Computed values

BaPbTeO$_{6}$ (P-6c2) by r2SCAN => energy of formation -1.65 eV per atom
CuNiO(SO$_{4}$) (C2/c) by r²SCANh => largest atomic moment 1.70 μB, magnetisation 0.00 T, lead of parallel spins over the best other order -5 meV per magnetic atom
MnPt$_{5}$As (P4/mmm) by r2SCAN => volume 15.8 Å³ per atom
NaMg$_{2}$TlBi$_{2}$ (P4mm) by r²SCAN+rVV10 => bulk modulus 29 GPa
Sr$_{2}$Mn$_{2}$O$_{5}$ (Pbam) by PBE => largest atomic moment 2.90 μB, magnetisation 0.00 T, lead of parallel spins over the best other order -124 meV per magnetic atom [observed: ordered moment 3.44 μB (for Mn, 20 K, neutron powder diffraction)]
FeRuF$_{8}$ (C2/m) by r²SCAN+U => net moment 0.00 μB per atom
vacancy-ordered double perovskite K$_{2}$PtBr$_{6}$ by r²SCAN+rVV10 => net moment 0.00 μB per atom
HfZr (Pmmm) by r2SCAN => energy of formation 0.02 eV per atom
Np$_{2}$IrGa$_{8}$ (P4/mmm) by r2SCAN => net moment 0.00 μB per atom
CaNi$_{2}$Sn$_{2}$ (P2$_{1}$/m) by PBE => net moment 0.00 μB per atom
Hf2SnC MAX phase (P63/mmc) by r2SCAN => volume 17.3 Å³ per atom
La$_{3}$Ce$_{4}$Th$_{4}$ (I4/mmm) by r2SCAN => density 9.38 g/cm³, energy above competing phases 56 meV/atom, cohesive energy 4.62 eV/atom, states at Fermi level 1.69 per eV per atom
YFe2O4 (P2/c) by r2SCAN => density 4.83 g/cm³, energy above competing phases 149 meV/atom, cohesive energy 5.82 eV/atom
Cs$_{5}$SbI$_{2}$ (P4/mmm) by optB86b-vdW => volume 47.8 Å³ per atom
Zr$_{3}$Mn$_{2}$ (I4/mmm) by r2SCAN => net moment 0.00 μB per atom
La$_{3}$MoN$_{5}$ (I4/mcm) by r²SCAN+rVV10 => energy of formation -1.46 eV per atom